Simulation summary

Q: What does HSE06 give for CaSnN2 (space group R-3m)?
A: The computed smallest valence-to-conduction band gap at the same k-point is 2.784 eV and the hole effective mass mh* harmonically averaged over directions is 0.658 m₀.
Experimentally, it has a band gap of 2.3 eV (UV-vis diffuse reflectance).

Q: What does HSE06 give for a SrAg2Zn2(1 0 0) slab (space group P4/nmm) (6.7 Å thick)?
A: The near-Fermi-level density of states (DOS, window half-width ≈ 0.2 eV) is 0.345 states/eV per atom.

Task: estimate the r2SCAN+SOC result for a Pt2Pd4In(1 1 0) slab (space group C2/m) (10.7 Å thick).
Answer: near-Fermi-level density of states (DOS, window half-width ≈ 0.2 eV) 1.064 states/eV per atom

Task: estimate the rev-vdW-DF2 result for a LaRhSb2(1 0 0) slab (space group P4/nmm) (13.1 Å thick) (remark: doubtful: it includes the strain energy of another functional's geometry).
Answer: specific surface energy 0.91 J m⁻²

Task: estimate the HSE06 result for a (110) film of Cs2CrF6 (about 13 Å thick, with H for the outermost F).
Answer: maximum local spin moment 1.755 μB

Task: estimate the GGA-PBEsol result for the (100) surface of Ni3Cu4 (space group C2/m) (16.1 Å film).
Answer: computed electronic band gap 0.00 eV

Task: estimate the GGA-PBEsol result for TbCo2B2 (space group I4/mmm) (remark: not the ground state).
Answer: unit cell dimension a 3.503 Å, c lattice constant 9.193 Å, theoretical density 8.787 g/cm³, mean nearest-neighbour distance 2.156 Å and minimum nearest-neighbour distance 1.990 Å
Experimentally, it has a = 3.561 Å (298 K).

Q: What does GGA-PBEsol give for Zr substituting for Lu in Ba2Lu2O5 (space group P4/mmm) (1 in 8) (remark: doubtful)?
A: The net μ_spin per cell is 0.184 μB and the maximum local spin moment is 0.007 μB.

Q: What does GGA-PBEsol give for a CaZrP2(11-20) slab (space group R3m) (7.6 Å thick)?
A: The specific surface energy is 1.17 J m⁻².

Q: What does HSE03 give for Fe_Cr in CrMnAl (space group I4mm) (site fraction 1/9)?
A: The near-Fermi-level density of states (DOS, window half-width ≈ 0.4 eV) is 0.564 states/eV per atom.

Task: estimate the GGA-PBEsol result for a sheet of Ge4SeSTe2.
Answer: ΔE_mix vs. isostructural 2D Ge2SeTe and 2D Ge2STe -1.015 meV atom⁻¹

Q: What does r²SCAN give for NaRuPb2O6 (space group P2_1/c)?
A: The unit cell dimension a is 5.556 Å, the unit-cell edge length b is 5.783 Å, the c lattice constant is 9.732 Å, the theoretical density is 8.075 g/cm³, the mean nearest-neighbour distance is 2.037 Å and the β (conventional cell) is 123.4 degrees.